CuAl2-type chromium diantimonide, (101) surface plane, 10.8-Å-thick slab | MACE-MPA-0 (machine-learned potential) | specific surface energy 0.47 J m-2
vanadium, (110) thin film, thickness ≈ 11 Å, W substituted for the outermost V | GGA-PBE | calculated band gap E_g 0.00 eV
β-diplatinum silicide, (10-10) surface plane, 11.2-Å-thick slab | LDA | workfunction 5.22 eV; vs experiment: Pt2Si (I4/mmm): work function 5.6 eV
In5Sb3 (I4/mmm) | GGA-PBE | volume 27.8 Å^3/atom
titanium aluminide (P-3m1), (10-10) surface plane, 5.1-Å-thick slab | r²SCAN (remark: doubtful: it includes the strain energy of another functional's geometry) | specific surface energy 1.56 J m-2
chalcopyrite copper indium diselenide, (110) surface plane, 8.2-Å-thick slab | GGA-PBE | ionization energy 4.79 eV; vs experiment: CuInSe2 (I-42d): ionisation energy 5.65 eV (single crystal, (011) face, photoelectron spectroscopy)
Zn3STe2 (P3m1), neutral Te vacancy (site 2 of 4), 36-atom cell, from the pure elements | PET-OMAD-S+D3(BJ) (machine-learned potential) | formation energy E_f 2.88 eV
willemite-II silicon nitride, N_i⁰, 28-atom supercell | GGA-PBE | total magnetic moment per cell 1 Bohr magnetons | highest spin moment of any atom 0.181 Bohr magnetons